Calculated properties

We ran vdW-DF-cx on LaTi2PdIr (I4mm) and found that its near-Fermi-level density of states (DOS, window half-width ≈ 0.2 eV) is 0.778 states/eV per atom. We ran HSE on WC-type MoN (P-6m2) and found that its volume is 9.8 Å3/atom. Measurements on MoN (P63mc) find a volume of 10.01 Å³/atom (diffraction).